First-principles data

PBE0 predicts that A15 Zr<sub>3</sub>Au has a cell volume per atom of 20.8 A^3/atom. Experiment gives Zr3Au (Pm-3n) a volume of 20.64 Å³/atom (diffraction).
r²SCAN predicts that lithium zinc phosphate in Cc has a cell volume per atom of 11.9 A^3/atom. In experiments on LiZnPO4 (Cc), the volume is 12.02 Å³/atom (diffraction).
rev-vdW-DF2 gives sulvanite (Cu<sub>3</sub>VS<sub>4</sub>) a cell volume per atom of 19.3 A^3/atom. Experiment gives Cu3VS4 (P-43m) a volume of 19.59 Å³/atom (diffraction).
vdW-DF3-opt2 gives 9R-barium ruthenate in R-3m a cell volume per atom of 13.6 A^3/atom. Measurements on it find a volume of 13.78 Å³/atom (diffraction).
RPBE gives CsBa2SnS4Cl in P21/c a cell volume per atom of 34.4 A^3/atom. In the lab, it shows a volume of 30.44 Å³/atom (153 K, diffraction).
optB86b-vdW predicts that type-II clathrate Na<sub>3</sub>Si<sub>17</sub> has a cell volume per atom of 20.1 A^3/atom.
HSE06+D3 gives LaAgSb<sub>2</sub> in P4/nmm a cell volume per atom of 24.8 A^3/atom.
BEEF-vdW predicts that hexagonal LaBr3 in P63/m has a cell volume per atom of 32.7 A^3/atom. When it is measured, the volume is 30.98 Å³/atom (diffraction).